DFT results

K2MgI4 in I4/mmm, tetragonal was studied in BLYP, where its lowest q = 0 optical phonon frequency ν_opt (minus sign if imaginary) equals -25.14 cm-1, its mean electronic dielectric constant ε∞ equals 3.141, its n∞ (orientational average) equals 1.772 and its ne − no equals -0.027.
Sr3Sc2O5S in P4/mmm, tetragonal (+0.75% (001) biaxial strain) was studied in PBEsol, where its lowest q = 0 optical phonon frequency ν_opt (minus sign if imaginary) equals -28.44 cm-1, its mean electronic dielectric constant ε∞ equals 4.660, its n∞ (orientational average) equals 2.159 and its ne − no equals -0.012.
ordered InP0.25As0.5Sb0.25 in P-42m, tetragonal was studied in PET-OMAD-S (machine-learned potential), where its lowest q = 0 optical phonon frequency ν_opt (minus sign if imaginary) equals 47.46 cm-1, its orientation-averaged phonon thermal conductivity at room temperature equals 12.50 W/m·K, its in-plane (⊥ c) lattice thermal conductivity at room temperature equals 12.16 W/m·K, its κph ∥ c at room temperature equals 13.19 W/m·K and its average lattice thermal conductivity of the isotopically pure crystal at room temperature equals 12.53 W/m·K.
TiMo2Se6 in P3m1 (-0.5% biaxial strain in the (0001) plane) was studied in r²SCAN+D3(BJ), where its lowest q = 0 optical phonon frequency ν_opt (minus sign if imaginary) equals 21.24 cm-1.
Within PET-OMat-S (machine-learned potential), TiAgZn2 in Fm-3m, cubic is found to have a lowest q = 0 optical phonon frequency ν_opt (minus sign if imaginary) of 138.6 cm-1.
KTaO3 in Pm-3m, cubic (+0.5% axial strain in the [110] direction) was studied in PBEsol, where its lowest q = 0 optical phonon frequency ν_opt (minus sign if imaginary) equals 70.74 cm-1.
Within r²SCAN+D3(BJ), β-As2Te3 in R-3m (-1.6% biaxial strain in the (0001) plane) is found to have a lowest q = 0 optical phonon frequency ν_opt (minus sign if imaginary) of 44.86 cm-1.
TaPd6Zn in P4/mmm, tetragonal was studied in MACE-MPA-0 (machine-learned potential), where its lowest q = 0 optical phonon frequency ν_opt (minus sign if imaginary) equals 93.46 cm-1.
Within GAM, ordered In0.5Al0.25Ga0.25As0.5Sb0.5 in Pm, monoclinic is found to have a lowest q = 0 optical phonon frequency ν_opt (minus sign if imaginary) of 45.01 cm-1.
IrPdCuGa in F-43m (at 10 GPa) was studied in optB88-vdW, where its lowest q = 0 optical phonon frequency ν_opt (minus sign if imaginary) equals 154.7 cm-1.
ilmenite-type LiNbO3 in R-3, rhombohedral (biaxially strained by +2% in the (11-20) plane, cell otherwise fixed) was studied in HSE06, where its lowest q = 0 optical phonon frequency ν_opt (minus sign if imaginary) equals 85.96 cm-1.
Within r²SCAN+D3(BJ)-ATM, Li2ZrF6 in P-31m is found to have a lowest q = 0 optical phonon frequency ν_opt (minus sign if imaginary) of 163.9 cm-1, a mean electronic dielectric constant ε∞ of 2.275, a n∞ (orientational average) of 1.508 and a ne − no of 0.008.
Within r2SCAN, Ba2InO3F in P4/nmm, tetragonal (+1% (001) biaxial strain) is found to have a lowest q = 0 optical phonon frequency ν_opt (minus sign if imaginary) of 41.39 cm-1, a mean electronic dielectric constant ε∞ of 3.612, a n∞ (orientational average) of 1.901 and a ne − no of -0.049.
Zn2ZrN2 in P-3m1, trigonal was studied in PET-OMAD-S (machine-learned potential), where its lowest q = 0 optical phonon frequency ν_opt (minus sign if imaginary) equals 32.17 cm-1.
Sr2BaAl in P4mm, tetragonal was studied in HSE06, where its lowest q = 0 optical phonon frequency ν_opt (minus sign if imaginary) equals 50.73 cm-1.
Within MACE-MPA-0 (machine-learned potential), TlCdSbCl6 in P312, trigonal is found to have a lowest q = 0 optical phonon frequency ν_opt (minus sign if imaginary) of 30.04 cm-1.
Within HSE06, Mg2HfS3O in Cm is found to have a lowest q = 0 optical phonon frequency ν_opt (minus sign if imaginary) of 83.27 cm-1.
Within PBEsol, Ta4GeSn3 in P-43m is found to have a lowest q = 0 optical phonon frequency ν_opt (minus sign if imaginary) of -55.19 cm-1.
TiSiC2 in P-4m2, tetragonal (under 10 GPa pressure) was studied in PBEsol, where its lowest q = 0 optical phonon frequency ν_opt (minus sign if imaginary) equals 249.3 cm-1, its orientation-averaged phonon thermal conductivity at room temperature equals 68.06 W/m·K, its in-plane (⊥ c) lattice thermal conductivity at room temperature equals 84.67 W/m·K and its average lattice thermal conductivity of the isotopically pure crystal at room temperature equals 72.48 W/m·K.
In experiments on Sn0.125Ge0.875 (alloy, Fd-3m), the thermal conductivity is 5.2 W/(m K) (film, 700 nm, 295 K, Raman thermometry). ordered Sn0.125Ge0.875 in R3, rhombohedral was studied in r2SCAN (remark: metallic, and in good metals electrons carry most of the heat; the lattice part leaves out scattering by electrons, so may be too high), where its lowest q = 0 optical phonon frequency ν_opt (minus sign if imaginary) equals 71.43 cm-1, its orientation-averaged phonon thermal conductivity at room temperature equals 5.495 W/m·K, its in-plane (⊥ c) lattice thermal conductivity at room temperature equals 5.815 W/m·K, its κph ∥ c at room temperature equals 4.854 W/m·K and its average lattice thermal conductivity of the isotopically pure crystal at room temperature equals 5.684 W/m·K.
Within MACE-MPA-0+D3(BJ) (machine-learned potential), ThSe2Cl2 in C2/m (-1.5% biaxial strain in the (001) plane) is found to have a lowest q = 0 optical phonon frequency ν_opt (minus sign if imaginary) of 52.12 cm-1.
ordered ZnSn0.5Si0.5N2 in I-4, tetragonal (-2% (001) biaxial strain) was studied in r2SCAN, where its lowest q = 0 optical phonon frequency ν_opt (minus sign if imaginary) equals 160.7 cm-1, its mean electronic dielectric constant ε∞ equals 5.657 and its n∞ (orientational average) equals 2.378.
Within r2SCAN, SrMg2Bi2 in I4/mmm (-1% biaxial strain in the (001) plane) is found to have a lowest q = 0 optical phonon frequency ν_opt (minus sign if imaginary) of 52.71 cm-1.
Within r2SCAN, SrPb5Te6 in C2/m, monoclinic (+3% (010) biaxial strain) is found to have a lowest q = 0 optical phonon frequency ν_opt (minus sign if imaginary) of -41.34 cm-1, a mean electronic dielectric constant ε∞ of 16.01 and a n∞ (orientational average) of 4.001.
In experiments on AgAlS2 (chalcopyrite, I-42d) at ambient pressure, the refractive index is 2.3. AgAlS2 in Pna21 (at 4 GPa) was studied in r2SCAN, where its lowest q = 0 optical phonon frequency ν_opt (minus sign if imaginary) equals 33.57 cm-1, its mean electronic dielectric constant ε∞ equals 5.344 and its n∞ (orientational average) equals 2.312.
Within r2SCAN, ZnCdO2 in P4/mmm (+2.4% uniaxial strain along [001]) is found to have a lowest q = 0 optical phonon frequency ν_opt (minus sign if imaginary) of -156.8 cm-1.
Within HSE06+D3(BJ), ordered Hf0.75Zr0.25S2 in P-3m1, trigonal is found to have a lowest q = 0 optical phonon frequency ν_opt (minus sign if imaginary) of 61.52 cm-1.
Within MACE-MPA-0 (machine-learned potential), Ti2CoAl3 in P4/mmm, tetragonal is found to have a lowest q = 0 optical phonon frequency ν_opt (minus sign if imaginary) of 143.8 cm-1.
CuAl in P4/mmm, tetragonal was studied in HSE06 (remark: doubtful: this method may have relaxed the cell to another structure than the given one), where its lowest q = 0 optical phonon frequency ν_opt (minus sign if imaginary) equals 224.6 cm-1.
Ru2Pt3Ag in P4/mmm, tetragonal (at the lattice parameters of Ru2Ni3Ag) was studied in r2SCAN, where its lowest q = 0 optical phonon frequency ν_opt (minus sign if imaginary) equals 98.06 cm-1.
Within PET-MAD-S 1.6+D3(BJ) (machine-learned potential), 1T-HfSe2 in P-3m1, trigonal is found to have a lowest q = 0 optical phonon frequency ν_opt (minus sign if imaginary) of 111.5 cm-1.
Within LDA, Hf2NiAl3 in R-3m, rhombohedral is found to have a lowest q = 0 optical phonon frequency ν_opt (minus sign if imaginary) of 107.1 cm-1.